DFT results

Compound	Space group	System	Theory	Remark	Calculated direct gap E<sub>g</sub>,dir [eV]	expt.
Cs<sub>2</sub>TeCl<sub>4</sub>I<sub>2</sub>	#139	at 1.5 GPa	r2SCAN+rVV10	-	1.950	-
Sr<sub>2</sub>ScSbO<sub>6</sub>	#87	(110)-plane biaxial strain: +1.6%, cell clamped out of plane	hybrid DFT (HSE06)	-	5.369	-
BaZrAsPO8	Cm	-1.6% biaxial strain in the (001) plane	DSH	-	8.328	-
LiTaPtCd	F-43m	-	DFT-PBEsol	-	1.257	-
barium silver copper arsenide Ba2AgCuAs2	#187	-	r2SCAN+SOC	doubtful: the gap is so narrow that the bands may be crossed or inverted	0.300	-
NbIrPb	F-43m	-	DFT-PBEsol	-	1.147	-
MgZn3O4	R-3m	at 4 GPa	N12-SX	-	3.557	Mg0.25Zn0.75O (alloy, wurtzite, P63mc): band gap 3.8 eV (film, 300 K, optical absorption)
In<sub>2</sub>Al<sub>4</sub>P<sub>3</sub>As<sub>3</sub>	#156	-	HSEsol	-	2.273	-